LDA run on PtNi, (001)-oriented film, approximately 8 Å thick, with Ru on the outermost Ni sites finished: largest on-site spin moment = 0.000 μB
HSE12 run on Mn2MgF6 (#148) finished: largest on-site spin moment = 4.415 μB
mTASK run on Na2KCsTe2 (#99), neutral cesium-site vacancy, supercell size: 24 atoms finished: largest on-site spin moment = 0.088 μB
HSE06 run on Pt2MnSe6 (#12), ultrathin sheet, number of layers: 1 finished: largest on-site spin moment = 3.692 μB
PBEsol run on EuFCl (#129) finished: largest on-site spin moment = 6.787 μB
DD-r2SCANH run on PbN3Cl (#11), substitutional sulfur impurity at the chlorine site, 1/6 substitution finished: largest on-site spin moment = 0.391 μB
HSE06 run on Ta2ZnO6 (#136), substitutional carbon impurity at the oxygen site (site 1 of 2), doped with 8.33% carbon (remark: doubtful: two programs disagree under PBEsol) finished: largest on-site spin moment = 1.036 μB
r2SCAN run on VHfO4 (#26) finished: largest on-site spin moment = 1.044 μB
HSE06+D3(BJ) run on TiBrClI (P21/m) (remark: doubtful: the cell's symmetry or starting geometry may have kept it from a lower structure) finished: largest on-site spin moment = 0.215 μB
LDA+U run on CrIn2ScO6 (#146) finished: largest on-site spin moment = 2.831 μB
HSE06 run on HFeO2 (#1), substitutional zinc impurity at the iron site (site 2 of 2), 1/16 substitution finished: largest on-site spin moment = 4.194 μB
LDA+U run on NpNaCO5(100) surface (#31), film 4.9 angstroms in thickness finished: largest on-site spin moment = 1.475 μB
r2SCAN run on Hf4Se, (100) film, about 8 Å thick, with Ti for the outermost Hf (remark: doubtful: differences from other cells or methods may come from unequal k-meshes, smearings or other settings) finished: largest on-site spin moment = 1.026 μB
BEEF-vdW run on Ba2NiN2 (I4/mmm), (001) surface, 18.9 Å film finished: largest on-site spin moment = 0.941 μB
r2SCAN run on Al2ScN3 (#156), neutral scandium-site vacancy (site 2 of 2), supercell size: 48 atoms finished: largest on-site spin moment = 0.528 μB
LDA run on Ru2Ba3NaO9 (#194) (remark: not the ground state) finished: largest on-site spin moment = 0.872 μB
LDA run on Cu3CaGe4O12 (#204) finished: largest on-site spin moment = 0.577 μB; vs observed: ordered moment = 1.1 μB (polycrystal, for Cu, 5 K, SQUID saturation magnetization per Cu)
HISS run on FeLaO3 (#62) finished: largest on-site spin moment = 4.187 μB; vs observed: ordered moment = 4 μB (for Fe, 290 K, neutron powder diffraction)
r2SCAN+rVV10 run on InMnAgTe3 (#1) finished: largest on-site spin moment = 4.460 μB
HSE12 run on VMg2I6 (#162), ultrathin sheet, 2-layer finished: largest on-site spin moment = 2.685 μB
r2SCAN+rVV10 run on VP2S6 (#146) finished: largest on-site spin moment = 1.361 μB
PBEsol+SOC run on Ni2P2O7 (#12) (remark: not the ground state) finished: largest on-site spin moment = 1.628 μB, maximum absolute local orbital moment = 0.184 μB
rVV10 run on FeCl4 (#65) finished: largest on-site spin moment = 1.659 μB
r2SCAN+D3(BJ)-ATM run on V4HfTiO10 (Amm2) finished: largest on-site spin moment = 1.620 μB